formula; space group; system; theory; remark; result; observed
YAu2; I4/mmm; -; DFT (r2SCAN); -; energy of formation -0.92 eV per atom; formation enthalpy -253.8 kJ/mol, or -0.8768 eV/atom (high-temperature direct synthesis calorimetry)
Ru4B3; No. 186; -; DFT (r2SCAN); -; "density 9.73 g/cm³; energy above competing phases 37 meV/atom; cohesive energy 6.52 eV/atom; states at Fermi level 0.24 per eV per atom"; -
Na3Zn4InF12; No. 204; -; hybrid DFT (HSE06); -; computed band gap 4.86 eV; -
Pd4Au3In; No. 123; -; DFT (r2SCAN); -; bulk modulus 161 GPa; -
RaHfN2; No. 61; -; DFT (r2SCAN); -; bulk modulus 76 GPa; -
MgMo3Se4; P-1; neutral Se vacancy, Se-rich; DFT (r2SCAN); -; defect formation energy 3.18 eV; -
TaIr2; No. 62; (012) surface plane; DFT (r2SCAN); -; surface energy 2.88 J/m²; -
ordered Ba0.5Sr0.5O; No. 166; -; DFT (r2SCAN); -; "density 5.57 g/cm³; energy above competing phases 23 meV/atom; cohesive energy 5.22 eV/atom"; -
PdAsS; P213; -; DFT (r2SCAN); -; "density 6.58 g/cm³; energy above competing phases -52 meV/atom; cohesive energy 3.71 eV/atom; states at Fermi level 0.48 per eV per atom"; -
CaGd3Tb4N8; R-3m; -; DFT (r2SCAN); 4f levels left out; computed band gap 0.00 eV; -
Sr15Ta8MoO24N8; No. 1; -; DFT (r2SCAN); -; volume 14.8 Å³ per atom; -
ordered HfGe0.5Si1.5; No. 5; -; DFT (r2SCAN); -; net moment 0.00 μB per atom; -
TaSi4; No. 21; (001) surface plane; DFT (r2SCAN); -; surface energy 0.23 J/m²; -
In23MoAs8Te24; No. 8; -; r2SCAN+rVV10; the magnetic order is undecided; "largest atomic moment 1.75 μB; magnetisation 0.00 T; lead of parallel spins over the best other order -2 meV per magnetic atom"; -
BaAl2Se4; I-4; -; r2SCAN+rVV10; -; volume 29.3 Å³ per atom; -
Ca6MgCu22; No. 225; H_i center; BEEF-vdW; -; change of the cell's net moment with one H atom added 0.00 μB; -
MgRh2Ge2; No. 164; -; DFT (r2SCAN); -; "density 7.77 g/cm³; energy above competing phases 127 meV/atom; cohesive energy 4.53 eV/atom; states at Fermi level 0.45 per eV per atom"; -
Ba6Sr4La2Cu3O6N6; No. 71; -; DFT-PBEsol; -; bulk modulus 76 GPa; -
Zr3As; Cmcm; (023) surface; DFT (r2SCAN); -; work function 3.80 eV; -
ε-Cu15Si4; -; (111) surface plane; RPBE; -; adsorption energy of C by RPBE 3.30 eV; -
BaCuSeF; P4/nmm; -; hybrid DFT (HSE06); -; energy of formation -2.23 eV per atom; -
A-type dysprosium sesquioxide; -; -; DFT (r2SCAN); -; "shear modulus 54.5 GPa; Young's modulus 147 GPa"; "Dy2O3 (Ia-3): Young's modulus 168 GPa (ceramic, 298 K, extrapolated to zero porosity); Dy2O3 (Mn2O3 type, Ia-3): shear modulus 64.4 GPa (polycrystal, 298 K, resonance)"
MnNi3Si8; No. 221; -; DFT (r2SCAN); -; "shear modulus 69 GPa; Young's modulus 181 GPa"; -
NaSr2(SO4)(SeO4)(OH); No. 152; -; DFT (r2SCAN); -; net moment 0.00 μB per atom; -